Computed values

Calculations on GaAl3O6 in R3 (-0.75% biaxial strain in the (0001) plane) with MACE-MPA-0 (machine-learned potential) yield a V/N of 8.9 Å3/atom. With DFT (PBEsol), we obtain for Co3NiSi8 in Cmmm (at 10 GPa) a V/N of 12.0 Å3/atom. Calculations on Sn<sub>4</sub>GeS<sub>5</sub>Se<sub>5</sub> in P3m1 with PET-OMat-S+D3(BJ) (machine-learned potential) yield a V/N of 23.5 Å3/atom. Calculations on YSc2InN4 in R3m with r2SCAN meta-GGA yield a V/N of 12.5 Å3/atom. Experiment gives SnPbO3 (Fd-3m) a volume of 15.39 Å³/atom (diffraction). With MACE-MPA-0 (machine-learned potential), we obtain for SnPbO<sub>3</sub> in R3m a V/N of 14.4 Å3/atom. With PET-MAD-S 1.6 (machine-learned potential), we obtain for Pb<sub>4</sub>C<sub>3</sub>Ge in Amm2 (ε<sub>biax</sub> = -3% in the (010) plane) a V/N of 21.3 Å3/atom. With MACE-MPA-0 (machine-learned potential), we obtain for Tl2ClI in Amm2 (-1.5% uniaxial strain along [100]) a V/N of 39.1 Å3/atom. With PBE+U, we obtain for CoAg<sub>2</sub>KO<sub>3</sub> in Pnma a V/N of 18.6 Å3/atom.